{"compound": "Cs3BiBr6", "space_group": "P42/m", "method": "r2SCAN", "net magnetic moment [μB/atom]": 0.00}
{"compound": "monoclinic CuAg2RbTe2", "space_group": "C2/m", "method": "HSE06", "computed band gap [eV]": 1.13}
{"compound": "rhombohedral Ag2Ba2I", "space_group": "R-3m", "method": "r2SCAN+rVV10, from the optical spectrum", "plasma energy of the free electrons [eV]": 3.20}
{"compound": "zircon-type yttrium arsenate", "space_group": "I41/amd", "method": "HSE06", "computed band gap [eV]": 6.19}
{"compound": "hexagonal ordered SrMg0.5Zn1.5", "space_group": "P-6m2", "method": "r2SCAN, for the best-conducting or the mean polarisation", "energy of the lowest plasmon for the best-conducting or the mean polarisation [eV]": 10.49}
{"compound": "rhombohedral AgLi4H3", "space_group": "R-3m", "method": "r2SCAN", "width of the clear window above the lowest plasmon [eV]": 0.52, "width of the hyperbolic range of photon energy [eV]": 2.06, "chroma C*": 39, "lightness L*": 77, "redness a*": -3, "yellowness b*": 39}
{"compound": "zinc-blende beryllium telluride", "method": "GW (G0W0 from r2SCAN)", "computed band gap [eV]": 3.26, "measured": "band gap 2.7 eV (zincblende)"}
{"compound": "Ta(TeO3)2Cl", "space_group": "R-3m", "method": "r2SCAN+rVV10", "density [g/cm³]": 5.50, "energy above competing phases [meV/atom]": 18, "cohesive energy [eV/atom]": 4.96}
{"compound": "trigonal SnSbTe4", "space_group": "P-3m1", "method": "r2SCAN+rVV10", "net magnetic moment [μB/atom]": 0.00}
{"compound": "hexagonal potassium antimonide", "method": "r2SCAN+rVV10", "volume [Å³/atom]": 42.0, "measured": "volume 42.02 Å³/atom (diffraction)"}
{"compound": "monoclinic barium hexathiohypodiphosphate", "space_group": "P21/c", "method": "r2SCAN+rVV10", "net magnetic moment [μB/atom]": 0.00}
{"compound": "LaLuZn2", "space_group": "Fm-3m", "method": "linear response in PBEsol", "electron-phonon coupling λ": 1.01}
{"compound": "monoclinic CaZnS4C4N4", "space_group": "C2", "method": "r2SCAN", "electronic permittivity by r2SCAN": 3.19}
{"compound": "tetragonal Ti2PbBaO6", "space_group": "I4mm", "method": "HSE06", "computed least direct gap [eV]": 3.65}
{"compound": "monoclinic mercury tungstate", "space_group": "C2/c", "method": "r2SCAN", "computed Kane energy of the transition across the least direct gap [eV]": 0.27}
{"compound": "rhombohedral CsGeF3", "space_group": "R3m", "method": "HSE06", "computed least direct gap [eV]": 5.18, "density [g/cm³]": 3.85, "energy above competing phases [meV/atom]": 90}